[the Hubbard-I limit (on PBEsol, with multiplets scaled to measurement)] Pr3TmO6 [R-3, No. 148]: f ion's valence in the Hubbard-I limit = 3, energy to bring an electron from the filled bands into the f shell, in the Hubbard-I limit = 5.5 eV
[the Hubbard-I limit (on PBEsol, with multiplets scaled to measurement)] Eu3InO [Pm-3m]: f ion's valence in the Hubbard-I limit = 2
[the Hubbard-I limit (on PBEsol, with multiplets scaled to measurement)] spinel Dy2MgSe4: f ion's valence in the Hubbard-I limit = 3, energy to bring an electron from the filled bands into the f shell, in the Hubbard-I limit = 3.4 eV
[the Hubbard-I limit (on PBEsol, with multiplets scaled to measurement)] K2HoF5 [Pnma]: f ion's valence in the Hubbard-I limit = 3, energy to bring an electron from the filled bands into the f shell, in the Hubbard-I limit = 7.7 eV